{"compound": "Y3GaO6", "space_group": "Cmc21", "system": "+2% biaxial strain in the (001) plane", "method": "HSE06", "mean atomic volume [A^3/atom]": 13.6}
{"compound": "Sc6AsN5", "space_group": "P31m", "system": "-0.5% biaxial strain in the (0001) plane", "method": "PET-MAD-S 1.6 (machine-learned potential)", "energy relative to the unstrained structure [meV/atom]": 0.294, "average in-plane stress (tensile positive) [GPa]": -0.584}
{"compound": "ScPd2Sb", "space_group": "P63/mmc", "method": "HSE06", "mean atomic volume [A^3/atom]": 18.5}
{"compound": "BiTlF6", "space_group": "Fm-3m", "system": "+2.4% uniaxial strain along [001]", "method": "HSE06", "computed lowest direct bandgap [eV]": 4.296, "orientationally averaged effective hole mass (harmonic average) [mₑ]": 0.691, "energy relative to the unstrained structure [meV/atom]": 5.937, "uniaxial stress (tension positive) [GPa]": 3.863}
{"compound": "Ba3As2O8", "space_group": "R-3m", "system": "on the lattice of Ba3Nb2O8", "method": "PBEsol", "electron effective mass [mₑ]": 0.40}
{"compound": "V5Si", "space_group": "Cmmm", "system": "at 5 GPa", "method": "PBEsol", "mean atomic volume [A^3/atom]": 12.5}
{"compound": "Zr3Ni4Ge4", "space_group": "Immm", "system": "-2.4% biaxial strain in the (001) plane", "method": "SevenNet-l3i5 (machine-learned potential)", "mean atomic volume [A^3/atom]": 14.8}
{"compound": "MnGe2SSe2", "space_group": "Imm2", "method": "MACE-MPA-0 (machine-learned potential)", "mean atomic volume [A^3/atom]": 20.9}
{"compound": "BaNb5O8", "space_group": "P4/m", "system": "+1.5% biaxial strain in the (001) plane", "method": "r2SCAN", "εzz (z normal to the (001) plane) [%]": -0.423}
{"compound": "ZrNb2MoGe4", "space_group": "R-3m", "method": "TASK", "density of electronic states g(E) within roughly 0.2 eV on either side of the Fermi level [states/eV per atom]": 0.827}
{"compound": "MgAg2GeSe4", "space_group": "Ama2", "method": "r2SCAN+rVV10", "median ħω of optical transitions [eV]": 4.484}
{"compound": "Pb4SSe2Te", "space_group": "P-4m2", "method": "MACE-MPA-0+D3(BJ) (machine-learned potential)", "remark": "doubtful: it relaxed to a cell whose proportions differ from the given one's by over 8%", "mean atomic volume [A^3/atom]": 40.6}
{"compound": "Sc6TeSe", "space_group": "Amm2", "system": "+3% biaxial strain in the (001) plane, other dimensions held", "method": "HSE06", "computed band gap Eg [eV]": 0.00}
{"compound": "SnMoSe4", "space_group": "P2/m", "method": "rev-vdW-DF2", "lattice parameter along the a axis [Å]": 5.726, "lattice parameter b [Å]": 3.561, "c lattice constant [Å]": 6.918, "calculated density [g/cm³]": 6.254, "average nearest-neighbour interatomic distance [Å]": 2.580, "conventional-cell β [°]": 92.97}
{"compound": "YScCu2O4", "space_group": "P-3m1", "method": "SevenNet-l3i5 (machine-learned potential)", "remark": "without LO-TO splitting", "highest optical phonon frequency at Γ [cm-1]": 727}
{"compound": "GaInO3", "space_group": "P2/m", "lab value": "GaInO3 (P63/mmc): volume = 11.42 Å³/atom (diffraction)", "method": "MACE-MPA-0 (machine-learned potential)", "mean atomic volume [A^3/atom]": 18.5}
{"compound": "Be2SnPbSb4", "space_group": "I-4", "method": "r2SCAN", "formation energy [eV atom⁻¹]": 0.01}
{"compound": "Xe", "space_group": "P63/mmc", "system": "at 3 GPa", "method": "r2SCAN+D3(BJ)", "mean atomic volume [A^3/atom]": 44.1}
{"compound": "BaSrSe2O8", "space_group": "P-3m1", "method": "PBEsol", "bulk modulus K [GPa]": 48}
{"compound": "Rb2PdH6", "space_group": "Fm-3m", "method": "mBJ", "computed band gap Eg [eV]": 5.04}
{"compound": "YFeSn", "space_group": "P4/nmm", "system": "on the lattice of YFeGe", "method": "LDA", "total magnetic moment per atom [μ_B/atom]": 0.12}
{"compound": "LaLuMn2Al6", "space_group": "Fm-3m", "method": "PBEsol", "calculated density [g/cm³]": 5.206, "average nearest-neighbour interatomic distance [Å]": 2.457, "lattice parameter along the a axis [Å]": 9.074, "average nearest-neighbor distance at the 12-coordinate Lu site [Å]": 3.208}
{"compound": "InBiS2", "space_group": "C2/m", "system": "at 6 GPa", "method": "PBEsol", "distance from S to its farthest first-shell neighbor [Å]": 2.691, "(V − V0)/V0 [%]": -10.51}
{"compound": "V2Nb2C3", "space_group": "C2/m", "method": "PET-MAD-S 1.6 (machine-learned potential)", "mean atomic volume [A^3/atom]": 11.3}
{"compound": "In2MnZnF6", "space_group": "Fm-3m", "system": "-1% uniaxial strain along [110]", "method": "PBEsol+U", "mean atomic volume [A^3/atom]": 14.5}
{"compound": "Zr8W", "space_group": "I4/mmm", "method": "PET-OMAD-S (machine-learned potential)", "lowest zone-center optical phonon frequency (negative if imaginary) [cm-1]": -46.37}
{"compound": "CaHF", "space_group": "Pmmn", "method": "TASK", "remark": "doubtful", "electron effective mass [mₑ]": 1.67}
{"compound": "CdH12TeO9", "space_group": "R3", "system": "on the lattice of MgH12TeO9", "method": "HSE06", "computed band gap Eg [eV]": 5.87}
{"compound": "CaAu4Sn", "space_group": "F-43m", "method": "PET-OMat-S (machine-learned potential)", "shear modulus (VRH average) [GPa]": 16.77, "Young's modulus E in the Hill approximation [GPa]": 47.07, "elastic constant C11 [GPa]": 94.65, "elastic constant C12 [GPa]": 74.98, "elastic constant C44 [GPa]": 23.96, "ν (Hill average)": 0.404}
{"compound": "LuSc2ZnN", "space_group": "P4/mmm", "method": "HISS", "elastic constant C33 [GPa]": 242.4, "elastic constant C44 [GPa]": 93.03, "ν (Hill average)": 0.174, "aggregate compressional wave velocity VP [km/s]": 6.069, "transverse wave speed cT in a polycrystalline solid [km/s]": 3.813, "ΘD (elastic) [K]": 478.1}
{"compound": "CdYCu4", "space_group": "F-43m", "method": "LDA", "mean atomic volume [A^3/atom]": 14.3}
{"compound": "La4Zn2Al", "space_group": "R-3m", "method": "AM05", "remark": "doubtful: it includes the strain energy of another functional's geometry", "formation energy [eV atom⁻¹]": -0.17}